Calculations on ZrAuHg4 (space group P6/mmm) with HSE06 hybrid DFT yield an E_form of 0.0 eV/atom. With r2SCAN meta-GGA, we obtain for tetragonal BaCaH2N2 (space group I4_1md) (remark: doubtful: the cell and its end members may not have kept one structure) a BaHN–CaHN mixing energy (I4mm endmembers as reference) of 65.78 meV atom⁻¹. Calculations on monoclinic K6Hg3O (space group C2/m) with r2SCAN meta-GGA (remark: without LO-TO splitting) yield a highest-frequency Γ mode without LO–TO splitting of 285 1/cm. Calculations on hexagonal ZnMoN2 (space group P6_3mc) (+1% biaxial strain in the (10-10) plane) with r2SCAN meta-GGA yield a c of 11.52 Å, a ρ_calc of 7.382 g/cm^3, a mean distance to the closest neighbouring atom of 1.998 Å, a minimum distance from Zn to its nearest neighbors of 1.896 Å, a longest Zn bond length in the first coordination shell of 2.137 Å and an ε_zz (z normal to the (10-10) plane) of -0.554 %. Calculations on tetragonal K2NaLiTe2 (space group P-4m2) with DSH yield a theoretical lowest direct band-gap energy E_dir of 3.852 eV. With HSE06 hybrid DFT, we obtain for MgMoN2 (space group P63/mmc) (+2.25% shear strain between [0001] and [11-20]) a theoretical band-gap energy of 1.2 eV. With r2SCAN meta-GGA, we obtain for delafossite ScCuO2 (space group R-3m) an atomic volume of 13 Å3/atom. Experimentally, it has a volume of 12.75 Å³/atom (diffraction). With DFT (PBEsol), we obtain for orthorhombic IrAl5 (space group Pmmm) (remark: without LO-TO splitting) a highest-frequency Γ mode without LO–TO splitting of 402 1/cm. Calculations on tetragonal Hf2Zr3Ga (space group P4/mmm) with DFT (PBEsol) yield a DOS within ~0.2 eV of E_F of 1.151 states/eV per atom, a G_H of 41.24 GPa, an aggregate Young's modulus Y (VRH) of 109.6 GPa, a c11 of 167.4 GPa, a c12 of 51.28 GPa and a c13 of 96.76 GPa. Calculations on Ni4Sn5Ge3 (space group P-43m) with r2SCAN meta-GGA (remark: doubtful) yield a DOS within ~0.4 eV of E_F of 0.340 states/eV per atom. With DFT (PBEsol), we obtain for TaNbCo4Al6 (space group I4/mmm) a bulk elastic modulus of 179 GPa. With SevenNet-0 (machine-learned potential), we obtain for tetragonal BaGaInS4 (space group P4/nbm) a G_H of 13.25 GPa, an aggregate Young's modulus Y (VRH) of 34.15 GPa, a c11 of 40.93 GPa, a c12 of 16.09 GPa, a c13 of 14.31 GPa and a c33 of 80.13 GPa. Calculations on Cu3Au-type HfIr3 with optB88-vdW yield a min. optical phonon freq. at Γ (imag. as negative) of 126.2 1/cm. With MS-B86bl, we obtain for Lu2S3 (space group R-3) a theoretical lowest direct band-gap energy E_dir of 2.987 eV. Calculations on orthorhombic PdSb2 (space group Pnnm) (-1.2% uniaxial strain along [010]) with WC yield an atomic volume of 24 Å3/atom. As measured, unstrained PdSb2 (Pa-3) has a volume of 22.45 Å³/atom (diffraction). Calculations on rhombohedral PbB2HfS6 (space group R-3) with r2SCAN meta-GGA yield a theoretical lowest direct band-gap energy E_dir of 1.777 eV. With LAK, we obtain for Hg4SSe3 (space group P-4m2) a theoretical band-gap energy of 0.0 eV. Calculations on CuPt-type InAlP2 (-3% biaxial strain in the (0001) plane, other dimensions held) with PET-OMat-S+D3(BJ) (machine-learned potential) yield an energy difference ΔE with respect to the unstrained lattice of 23.98 meV atom⁻¹ and an avg. in-plane stress (+ = tension) of -6.030 GPa. Calculations on cubic CaZnAl4 (space group F-43m) with r2SCAN meta-GGA yield a ρ_calc of 3.032 g/cm^3, a mean distance to the closest neighbouring atom of 2.900 Å, an a-axis length of 7.761 Å and a ⟨d⟩ from the Zn site to its 16 NNs of 3.254 Å. Calculations on monoclinic Cr3Mo2WB6 (space group C2) with MACE-MPA-0 (machine-learned potential) yield an atomic volume of 9 Å3/atom. With rev-vdW-DF2, we obtain for Ti4AgAl3 (space group Pmmm) a DOS within ~0.2 eV of E_F of 1.016 states/eV per atom. With rigid-ion Morse (force field), we obtain for trigonal MgZnO2 (space group P3m1) (+4.5% uniaxial strain along [0001]) an energy difference ΔE with respect to the unstrained lattice of 6.703 meV atom⁻¹ and a stress along the uniaxial loading direction (positive for tension) of 4.588 GPa. Calculations on zincblende MgTe with r2SCAN meta-GGA yield a longitudinal wave speed c_L in a polycrystal of 3.878 km s⁻¹, a shear sound speed (polycrystalline) of 1.919 km s⁻¹ and an elastic-constant Debye temperature T_D of 198.5 K. Calculations on monoclinic HfTa2VC2 (space group Pm) (on the lattice of TiTa2VC2) with r2SCAN meta-GGA yield an electron-phonon coupling constant λ of 0.191 and an electron mean free path at 300 K of 11.85 nm. With DFT (PBEsol), we obtain for InGa2AlP4 (space group P-42m) (remark: without LO-TO splitting) a highest-frequency Γ mode without LO–TO splitting of 422 1/cm. With HSE06 hybrid DFT, we obtain for L12 VIr3 (at 9 GPa) a DOS within ~0.2 eV of E_F of 0.339 states/eV per atom and a mean Fermi velocity ⟨v_F⟩ of 6.654 10⁵ m/s. With r2SCAN meta-GGA, we obtain for rhombohedral Ge4S2SeTe (space group R3m) (remark: doubtful: it includes the strain energy of another functional's geometry) an E_form of -0.1 eV/atom. Calculations on MgHfIrAl (space group F-43m) with r2SCAN meta-GGA yield an atomic volume of 16 Å3/atom. Calculations on NbRuSi (space group I4mm) with PET-OMat-S (machine-learned potential) (remark: without LO-TO splitting) yield a highest-frequency Γ mode without LO–TO splitting of 363 1/cm. Calculations on Ti3Rh2NiGaAl2 (space group Amm2) with DFT (PBEsol) yield a DOS within ~0.2 eV of E_F of 0.490 states/eV per atom, a G_H of 77.53 GPa, an aggregate Young's modulus Y (VRH) of 201.9 GPa, a Poisson's ratio ν_H in the Hill approximation of 0.302, a longitudinal wave speed c_L in a polycrystal of 6.325 km s⁻¹ and a shear sound speed (polycrystalline) of 3.366 km s⁻¹. Calculations on MgYNO (space group Pmc21) with DFT (PBEsol) yield a min. optical phonon freq. at Γ (imag. as negative) of 106.5 1/cm, an ε_∞ (isotropic average) of 5.059 and a polarization-averaged long-wavelength refractive index of 2.249. With DFT (PBEsol), we obtain for tetragonal CsRbK2Se2 (space group P4mm) a min. optical phonon freq. at Γ (imag. as negative) of 35.71 1/cm, an ε_∞ (isotropic average) of 3.836, a polarization-averaged long-wavelength refractive index of 1.958 and a birefringence Δn (n_e − n_o) of 0.041.